DFT results

Experiment gives bulk LaAlO3 (R-3c) a band gap of 5.6 eV (single crystal, optical measurement). When a (100) slab of lanthanum aluminate (LaAlO3) (I4/mcm) (t_film = 5.4 Å) is calculated with HSE06@PBE, the calculated minimum vertical band gap is 5.390 eV.
We ran DFT-r2SCAN on ordered SrSe0.5S0.5(110) (P4/mmm) (t_film = 12.4 Å) and found that its calculated minimum vertical band gap is 2.839 eV.
When Ga0.8Al0.2As (alloy, F-43m) is measured, the band gap is 1.7 eV (film, host layers of quantum well solar cell). We ran HSE06@PBE on ordered Ga0.8Al0.2As(11-20) (Cm) (t_film = 8.1 Å) and found that its calculated minimum vertical band gap is 2.012 eV.
In experiments on CdI2 (P63mc), the smallest direct gap is 3.8 eV (at an unstated temperature, by optical reflectivity, on a single crystal). When a free-standing 2D crystal of 6H-cadmium iodide (P3m1) (2-layer stack) is calculated with DFT-HSE06, the calculated minimum vertical band gap is 3.507 eV.